DFT results

Q: What does r²SCAN give for MoGaGe2 (P42/mnm)?
A: The incompressibility is 118 GPa.

Task: estimate the r²SCAN result for V3NiB5 (Cmcm, #63).
Answer: incompressibility 290 GPa

Task: estimate the r²SCAN result for SnMoO4 (P21/c).
Answer: incompressibility 238 GPa

Task: estimate the r²SCAN result for Pd3CuIn4 (Im-3m).
Answer: incompressibility 125 GPa

Task: estimate the r²SCAN+U result for Cs3MoO4 (Pnma, #62).
Answer: incompressibility 24 GPa

Q: What does r²SCAN give for L12 AgAu3?
A: The incompressibility is 140 GPa.

Q: What does r²SCAN+U give for Nb3MoO8 (Cm, #8)?
A: The incompressibility is 166 GPa.

Q: What does r²SCAN give for MgAl2O4 (R-3, #148)?
A: The incompressibility is 140 GPa.
Experiment gives MgAl2O4 (Fd-3m) a bulk modulus of 197.4 GPa (293 K, resonant sphere technique).